With r2SCAN, we obtain for TiCoH4 (I41/amd) a cell volume per atom of 6.5 Å³ per atom. Calculations on Cs₂ThI₆ (Fm-3m, cubic) with r2SCAN+rVV10 yield a cell volume per atom of 47.3 Å³ per atom. Calculations on Eu$_2$RuN$_2$H$_2$ (I4/mmm) with r2SCAN yield a cell volume per atom of 11.9 Å³ per atom. Calculations on rhombohedral LaCoO$_3$ with r2SCAN yield a cell volume per atom of 11.0 Å³ per atom. As measured, LaCoO3 (Pm-3m) has a volume of 11.15 Å³/atom (diffraction). Calculations on NaBa$_2$BiH$_2$ (Pnma) with r2SCAN yield a cell volume per atom of 30.3 Å³ per atom. With r2SCAN+D4, we obtain for As$_2$O$_3$ (Fdd2) a cell volume per atom of 16.8 Å³ per atom. In experiments on As2O3 (P21/c), the volume is 15.30 Å³/atom (diffraction). With r2SCAN, we obtain for Hg2SnF6 (P-1) a cell volume per atom of 16.6 Å³ per atom. With r2SCAN+rVV10, we obtain for ZnBe$_3$Se$_4$ (P$\bar{4}$3m) a cell volume per atom of 18.4 Å³ per atom.